Computed values

PET-OMat-S (machine-learned potential) gives ScAgGa [Imm2] a volume of 19 A^3/atom.
HSE06 predicts that Co2PtPdSi2 [P4mm] (uniaxial strain ε = +0.75% along [110]) (remark: without LO-TO splitting) has a maximum zone-center phonon frequency (no LO-TO splitting) of 445 1/cm.
PBEsol predicts that Au2Ga [P6_3/mmc] has a lowest Γ-point phonon frequency excluding acoustic modes (imaginary reported as negative) of 58.77 1/cm.
PBEsol gives Ga2BiSb [P-4m2] a highest zone-center phonon frequency of the computed cell of 203.1 1/cm and a formation energy referenced to the F-43m phases of GaSb and GaBi of 7.039 meV per atom.
rVV10 predicts that Sn2BiNbO6 [R3] (remark: without LO-TO splitting) has a maximum zone-center phonon frequency (no LO-TO splitting) of 665 1/cm.
HSE06 predicts that Ba2AgGa [R3m] (remark: doubtful) has a ⟨vF⟩ of 3.744 10⁵ m/s.
GLLB-SC predicts that MgZn3STe2Se [Pmm2] has a harmonic mean of the directional hole effective masses of 0.366 m₀.
PBEsol predicts that Ba4Se2STe [Pmmm] has a harmonic mean of the directional hole effective masses of 0.469 m₀, a polycrystalline shear modulus in the Voigt-Reuss-Hill approximation of 21.97 GPa, a Hill-averaged Young's modulus of 55.48 GPa, a highest zone-center phonon frequency of the computed cell of 182.4 1/cm, a formation energy referenced to the Pmmm phases of Ba4Se3Te and Ba4S3Te of -4.894 meV per atom and a Poisson's ratio (Voigt–Reuss–Hill average) of 0.263.
PBEsol predicts that magnesium iron hydride [Fm-3m] has a bulk modulus K of 85 GPa. In the lab, Mg2FeH6 (Fm-3m) shows a bulk modulus of 75.4 GPa (powder, high-pressure synchrotron X-ray diffraction).
r2SCAN predicts that CsK4CuO2Se [P4/mmm] (uniaxial strain ε = -0.75% along [001]) (remark: without LO-TO splitting) has a maximum zone-center phonon frequency (no LO-TO splitting) of 643 1/cm.
r2SCAN gives CaMn2Bi2 [I4/mmm] (at 0.5 GPa) (remark: without LO-TO splitting) a maximum zone-center phonon frequency (no LO-TO splitting) of 193 1/cm.
PET-OMat-S (machine-learned potential) gives ZnScSe2 [P4/mmm] (remark: without LO-TO splitting) a maximum zone-center phonon frequency (no LO-TO splitting) of 242 1/cm.
B3LYP+SOC gives Cs2KNaOI2 [Immm] ((001)-plane biaxial strain: +2.4%, cell clamped out of plane) a calculated band gap Eg of 3.0 eV.
r2SCAN predicts that LiBr2 [P-1] has a volume of 29 A^3/atom.
PBEsol+SOC gives LaBiFeAlO6 [R3] (remark: not the ground state) a calculated band gap Eg of 0.5 eV.
r2SCAN predicts that NbPdGe [P6_3mc] has a heat of formation of -0.4 eV/atom.
PBEsol gives InGa2BAs4 [Pmm2] a heat of formation of 0.0 eV/atom.
LDA gives InAlSe2Te [Cm] (-0.8% biaxial strain in the (001) plane) a density of states within about 0.2 eV of the Fermi energy of 0.108 states/eV per atom.
rSCAN predicts that TaNbNi2 [P4/mmm] has a density of states within about 0.2 eV of the Fermi energy of 0.945 states/eV per atom and a ⟨vF⟩ of 3.972 10⁵ m/s.
r2SCAN predicts that ZrCuSn [P-6m2] has a ρ0 × λ (∥ c) of 34.84 10⁻¹⁶ Ω m² and an energy relative to the P63mc phase of 43.73 meV per atom.
PBE0+SOC predicts that GaAlB2Sb4 [Pmm2] has a calculated band gap Eg of 1.0 eV.
HSE06 gives Rb2AuCl [Cmcm] (+2.4% axial strain along [010] at fixed cross-section) (remark: without LO-TO splitting) a maximum zone-center phonon frequency (no LO-TO splitting) of 131 1/cm.
HSE06 gives Mo2Ru3Al [Cmmm] a volume of 14 A^3/atom.
r2SCAN-L gives CaAg3Ga2 [Cmmm] (biaxially strained by -2% in the (001) plane) (remark: doubtful) a strain energy Es of 4.726 meV per atom.